Computed values

SevenNet-l3i5 (machine-learned potential) gives MnP-type PtGe (space group Pnma) a volume of 16.9 Å3/atom. In experiments on it, the volume is 16.14 Å³/atom (diffraction).

r2SCAN meta-GGA predicts that Sc2S2Se (space group I-4m2) (remark: doubtful: the cell is unstable against strain in DFT) has a modulus of rigidity (Hill average) of 14.23 GPa, an aggregate Young's modulus Y (VRH) of 39.99 GPa, a C11 of 106.9 GPa, a C12 of 37.50 GPa, a C13 of 51.34 GPa and a C33 of 152.4 GPa.

DFT (PBEsol) gives a (100) film of Cu3Si (about 7 Å thick, with Zn for the outermost Cu) a calculated band gap E_g of 0.00 eV.

DFT (PBEsol) gives InAlN2 (010) (space group Pna2_1) (film thickness 10.0 Å) an electron affinity (EA) of 4.30 eV.

SevenNet-l3i5 (machine-learned potential) gives HfTi2N3 (space group P-3m1) a modulus of rigidity (Hill average) of 128.1 GPa, an aggregate Young's modulus Y (VRH) of 330.8 GPa, a C11 of 417.3 GPa, a C12 of 176.6 GPa, a C13 of 191.9 GPa and a C33 of 419.9 GPa.

DFT-LDA predicts that a 2D sheet of GeBi2Te4 (space group R-3m) (1 monolayer) has a formation energy per atom of -0.14 eV/atom.

HSE06@PBE gives scheelite CaWO4 (001) (film thickness 5.8 Å) a calculated minimum direct band gap of 6.115 eV.

DFT (PBE) gives Cd5S3SeTe (space group R3m) (remark: doubtful: the gap is so narrow that the bands may be crossed or inverted) a calculated minimum direct band gap of 0.022 eV.

DFT (PBEsol) predicts that C substituting for N in NbZrN2 (space group P-6m2) (1 in 18) has an a of 3.051 Å, a unit-cell parameter c of 5.500 Å, an avg. dopant–NN distance (6 neighbors) of 2.232 Å and a volume change per atom of 0.336 %.

DFT (PBEsol) gives an Ag-for-Cu substitution in Hf2AuCuSi4 (space group P-4m2) (on 1 of 4 sublattice sites) an average DOS within approximately ±0.4 eV of the Fermi level of 0.356 states/eV per atom.

PBE+D3 predicts that alpha-quartz SiO2 (0001) (space group P3_121) (film thickness 7.4 Å) has an ionization potential of 8.54 eV. Experimentally, SiO2 (amorphous) has an ionisation energy of 9.4 eV.

DFT (PBEsol) gives a P-for-Se substitution in a sheet of NbSe2 (+0.5% in-plane biaxial strain, 7.14% P doping) (remark: doubtful: the average over energy may be far from the value at the Fermi level itself, and can even change the other way) an average DOS within approximately ±0.4 eV of the Fermi level of 0.521 states/eV per atom.

DFT (PBE) predicts that HfVN2 (001) (space group Pmmn) (film thickness 5.1 Å) has a ⟨d_NN⟩ of 2.101 Å, an extent of the slab's atomic coordinates along the surface normal of 3.712 Å and a shortest nearest-neighbor distance of 2.091 Å.

DFT (PBEsol) gives HfTaSi (010) (space group Amm2) (film thickness 3.5 Å) (remark: doubtful: it includes the strain energy of another functional's geometry) an E_surf of 2.29 J m-2.

vdW-DF-cx predicts that a neutral vacant B site in cristobalite-like BPO4 (30-atom host supercell, chemical potentials taken from the elemental phases) (remark: doubtful: it includes the strain energy of another functional's geometry) has an energy of formation of 11.39 eV.

r2SCAN meta-GGA gives Al3NPAs (11-20) (space group P3m1) (film thickness 5.5 Å) an E_surf of 0.66 J m-2.

HSE06@PBE gives 6H-ZnS (10-10) (film thickness 4.4 Å) a calculated band gap E_g of 1.75 eV. In the lab, bulk ZnS (6H, P63mc) shows a band gap of 3.84 eV.

SevenNet-l3i5 (machine-learned potential) gives Hf2SnSiO8 (space group Pmm2) a formation energy per atom of -2.65 eV/atom.

DFT (PBEsol) gives SiGe (space group Cmc2_1) a calculated band gap E_g of 0.34 eV. In experiments on Si0.5Ge0.5 (alloy, amorphous), the optical gap is 1.43 eV (film, hydrogenated a-Si,Ge:H, about 50 at.% Ge, magnetron sputtered, Tauc plot).

PET-MAD-S 1.6+D3(BJ) (machine-learned potential) predicts that tetragonal LaVO4 (110) (space group I4_1/amd) (film thickness 10.5 Å) has an E_surf of 0.92 J m-2.

PW91 gives a sheet of Ti2Sn2S4Te3Se (remark: doubtful) a WF of 5.56 eV.

MS2 predicts that Hf4Se3Te5 (space group P3m1) has an average DOS within approximately ±0.4 eV of the Fermi level of 0.231 states/eV per atom.

PET-OMat-S (machine-learned potential) gives a Ga-for-Si substitution (next to 5 Ge and 5 W) in WGeSi (space group Cm) (on 1 of 12 sublattice sites) a substitution energy E_sub of 0.39 eV.

DFT-LDA gives Ni2GeSi (010) (space group Pmc2_1) (film thickness 17.2 Å) (remark: doubtful: it includes the strain energy of another functional's geometry) an E_surf of 2.34 J m-2.